Simulation summary

| crystal | symmetry | expt. | theory | remark | result |
|---|---|---|---|---|---|
| Ga<sub>5</sub>P<sub>3</sub>Te<sub>2</sub>S | Pmm2 | - | HSE06 hybrid DFT | - | high-frequency dielectric constant 8.61; refractive index 2.93; birefringence 0.057; normal-incidence reflectivity from ε<sub>∞</sub> 0.242; electronic polarizability 44.5 Å³ per formula unit |
| InGa<sub>7</sub>O<sub>12</sub> | P-1 | - | r2SCAN meta-GGA | - | high-frequency dielectric constant 3.81; ionic permittivity 7.03; refractive index 1.95; birefringence 0.040; normal-incidence reflectivity from ε<sub>∞</sub> 0.104; electronic polarizability 25.2 Å³ per formula unit |
| MgZn<sub>3</sub>Te<sub>4</sub> | I-42m | - | r²SCAN and r²SCAN+rVV10 | - | high-frequency dielectric constant 6.99; ionic permittivity 2.51; refractive index 2.64; birefringence 0.003; normal-incidence reflectivity from ε<sub>∞</sub> 0.204; electronic polarizability 37.4 Å³ per formula unit |
| magnesium telluride (MgTe) | F-43m | - | r²SCAN and r²SCAN+rVV10 | - | high-frequency dielectric constant 4.96; ionic permittivity 2.24; refractive index 2.23; birefringence 0.000; normal-incidence reflectivity from ε<sub>∞</sub> 0.145; electronic polarizability 9.08 Å³ per formula unit |
| SrVO3Cl | Pnma | - | HSE06 hybrid DFT | - | high-frequency dielectric constant 3.70; refractive index 1.92; birefringence 0.266; normal-incidence reflectivity from ε<sub>∞</sub> 0.100; electronic polarizability 10.5 Å³ per formula unit |
| Ba<sub>2</sub>AlGeP | P2<sub>1</sub>/m | - | HSE06 hybrid DFT | - | high-frequency dielectric constant 12.2; refractive index 3.49; birefringence 0.941; normal-incidence reflectivity from ε<sub>∞</sub> 0.308; electronic polarizability 30.5 Å³ per formula unit |
| PdSeS | P2<sub>1</sub>2<sub>1</sub>2<sub>1</sub> | - | r²SCAN and r²SCAN+rVV10 | - | high-frequency dielectric constant 13.3; ionic permittivity 0.77; refractive index 3.65; birefringence 1.241; normal-incidence reflectivity from ε<sub>∞</sub> 0.325; electronic polarizability 11.8 Å³ per formula unit |
| Ca<sub>2</sub>SnS<sub>3</sub> | P-3m1 | - | r2SCAN meta-GGA | - | high-frequency dielectric constant 6.48; ionic permittivity 34.9; refractive index 2.54; birefringence 0.119; normal-incidence reflectivity from ε<sub>∞</sub> 0.190; electronic polarizability 22.1 Å³ per formula unit |
| ytterbium oxide bromide (YbOBr) | P4/nmm | - | PBEsol+U | - | high-frequency dielectric constant 4.55; ionic permittivity 10.8; refractive index 2.13; birefringence 0.277; normal-incidence reflectivity from ε<sub>∞</sub> 0.131; electronic polarizability 7.69 Å³ per formula unit |
| Na4HgP2 | R-3m | - | HSE06 hybrid DFT | - | high-frequency dielectric constant 5.18; refractive index 2.28; birefringence 0.567; normal-incidence reflectivity from ε<sub>∞</sub> 0.152; electronic polarizability 25.0 Å³ per formula unit |
| trizinc diborate (Zn<sub>3</sub>(BO<sub>3</sub>)<sub>2</sub>) | P-1 | Zn3(BO3)2 (phase not stated): refractive index = 1.72 (at 589 nm, greatest principal value) | r2SCAN meta-GGA | - | high-frequency dielectric constant 2.98; ionic permittivity 4.01; refractive index 1.73; birefringence 0.095; normal-incidence reflectivity from ε<sub>∞</sub> 0.071; electronic polarizability 11.8 Å³ per formula unit |
| LiBaZr<sub>2</sub>F<sub>11</sub> | I4/m | - | r2SCAN meta-GGA | - | high-frequency dielectric constant 2.51; ionic permittivity 7.86; refractive index 1.59; birefringence 0.020; normal-incidence reflectivity from ε<sub>∞</sub> 0.051; electronic polarizability 15.1 Å³ per formula unit |
| tritin octafluoride (Sn<sub>3</sub>F<sub>8</sub>) | P2<sub>1</sub>/c | - | r²SCAN and r²SCAN+rVV10 | - | high-frequency dielectric constant 2.96; ionic permittivity 12.3; refractive index 1.72; birefringence 0.075; normal-incidence reflectivity from ε<sub>∞</sub> 0.070; electronic polarizability 15.5 Å³ per formula unit |
| AgMnV<sub>2</sub>O<sub>7</sub> | C2 | - | HSE06 hybrid DFT | - | high-frequency dielectric constant 4.85; refractive index 2.20; birefringence 0.299; normal-incidence reflectivity from ε<sub>∞</sub> 0.141; electronic polarizability 19.2 Å³ per formula unit |
| W<sub>2</sub>MoTe<sub>4</sub>Se<sub>2</sub> | P3m1 | - | r²SCAN and r²SCAN+rVV10 | - | high-frequency dielectric constant 13.4; ionic permittivity 0.65; refractive index 3.66; birefringence 1.552; normal-incidence reflectivity from ε<sub>∞</sub> 0.326; electronic polarizability 42.6 Å³ per formula unit |
| Mg<sub>7</sub>Si<sub>8</sub>O<sub>22</sub>(O<sub>2</sub>) | C2/m | - | r2SCAN meta-GGA | - | high-frequency dielectric constant 2.52; ionic permittivity 3.50; refractive index 1.59; birefringence 0.022; normal-incidence reflectivity from ε<sub>∞</sub> 0.052; electronic polarizability 36.3 Å³ per formula unit |
| MgMnF<sub>4</sub> | P2<sub>1</sub>/c | MgMnF4 (phase not stated): refractive index = 1.452 (at 589 nm, greatest principal value) | HSE06 hybrid DFT | - | high-frequency dielectric constant 2.10; refractive index 1.45; birefringence 0.024; normal-incidence reflectivity from ε<sub>∞</sub> 0.034; electronic polarizability 4.61 Å³ per formula unit |
| Ba2SrO3 | P-3m1 | - | r2SCAN meta-GGA | - | high-frequency dielectric constant 3.79; ionic permittivity 31.9; refractive index 1.95; birefringence 0.001; normal-incidence reflectivity from ε<sub>∞</sub> 0.103; electronic polarizability 13.7 Å³ per formula unit |
| Ge4Te3Se | P2/c | - | r²SCAN and r²SCAN+rVV10 | has imaginary modes | high-frequency dielectric constant 50.7; refractive index 7.12; birefringence 2.254; normal-incidence reflectivity from ε<sub>∞</sub> 0.568; electronic polarizability 46.6 Å³ per formula unit; highest infrared-active longitudinal optical mode frequency 187 cm-1 |
| Sc<sub>3</sub>VO<sub>6</sub> | R-3 | - | PBEsol+U | - | high-frequency dielectric constant 5.00; ionic permittivity 10.2; refractive index 2.24; birefringence 0.049; normal-incidence reflectivity from ε<sub>∞</sub> 0.146; electronic polarizability 15.5 Å³ per formula unit |
| potassium hexabromoselenate(IV) (K<sub>2</sub>SeBr<sub>6</sub>) | P4/mnc | - | r²SCAN and r²SCAN+rVV10 | has imaginary modes | high-frequency dielectric constant 4.48; ionic permittivity 5.15; refractive index 2.12; birefringence 0.053; normal-incidence reflectivity from ε<sub>∞</sub> 0.128; electronic polarizability 35.4 Å³ per formula unit |
| Ba<sub>2</sub>Cr<sub>2</sub>Ti<sub>4</sub>O<sub>13</sub> | C2/m | - | HSE06 hybrid DFT | - | high-frequency dielectric constant 4.52; refractive index 2.13; birefringence 0.168; normal-incidence reflectivity from ε<sub>∞</sub> 0.130; electronic polarizability 34.1 Å³ per formula unit |
| MgZn<sub>2</sub>MoN<sub>4</sub> | I-42m | - | HSE06 hybrid DFT | - | high-frequency dielectric constant 5.94; refractive index 2.44; birefringence 0.160; normal-incidence reflectivity from ε<sub>∞</sub> 0.175; electronic polarizability 14.6 Å³ per formula unit |
| AgV2O6 | P-1 | - | HSE06 hybrid DFT | - | high-frequency dielectric constant 6.88; refractive index 2.62; birefringence 0.627; normal-incidence reflectivity from ε<sub>∞</sub> 0.201; electronic polarizability 16.5 Å³ per formula unit |
| Sc<sub>2</sub>TeSe<sub>2</sub> | Immm | - | r²SCAN and r²SCAN+rVV10 | - | high-frequency dielectric constant 9.80; ionic permittivity 10.9; refractive index 3.13; birefringence 0.348; normal-incidence reflectivity from ε<sub>∞</sub> 0.266; electronic polarizability 23.6 Å³ per formula unit |
| BaSr<sub>3</sub>O<sub>4</sub> | Cmmm | - | r2SCAN meta-GGA | - | high-frequency dielectric constant 3.63; ionic permittivity 20.2; refractive index 1.91; birefringence 0.001; normal-incidence reflectivity from ε<sub>∞</sub> 0.097; electronic polarizability 16.2 Å³ per formula unit |
| cryolite-type sodium hexafluoroferrate(III) | - | - | HSE06 hybrid DFT | - | high-frequency dielectric constant 2.01; refractive index 1.42; birefringence 0.006; normal-incidence reflectivity from ε<sub>∞</sub> 0.030; electronic polarizability 7.41 Å³ per formula unit |
| CaAg2F8 | I422 | - | HSE06 hybrid DFT | - | high-frequency dielectric constant 2.58; refractive index 1.61; birefringence 0.071; normal-incidence reflectivity from ε<sub>∞</sub> 0.054; electronic polarizability 13.2 Å³ per formula unit |
| cubic potassium tantalum oxide | - | electronic permittivity = 4.3 (single crystal, infrared reflectivity), refractive index = 2.24 (cubic, single crystal, at 623 nm) | r2SCAN meta-GGA | has imaginary modes | high-frequency dielectric constant 4.91; refractive index 2.22; birefringence 0.000; normal-incidence reflectivity from ε<sub>∞</sub> 0.143; electronic polarizability 8.59 Å³ per formula unit; highest infrared-active longitudinal optical mode frequency 798 cm-1 |
| MgIn<sub>2</sub>GeN<sub>4</sub> | I-42m | - | HSE06 hybrid DFT | - | high-frequency dielectric constant 5.60; refractive index 2.37; birefringence 0.035; normal-incidence reflectivity from ε<sub>∞</sub> 0.165; electronic polarizability 15.7 Å³ per formula unit |
| MnS<sub>3</sub>O<sub>9</sub> | Cc | - | r²SCAN+U and HSE06 | - | high-frequency dielectric constant 2.43; ionic permittivity 4.99; refractive index 1.56; birefringence 0.087; normal-incidence reflectivity from ε<sub>∞</sub> 0.048; electronic polarizability 14.7 Å³ per formula unit |
| rhombohedral BiAlO<sub>3</sub> | - | - | r2SCAN meta-GGA | - | high-frequency dielectric constant 5.43; ionic permittivity 42.2; refractive index 2.33; birefringence 0.062; normal-incidence reflectivity from ε<sub>∞</sub> 0.160; electronic polarizability 7.92 Å³ per formula unit |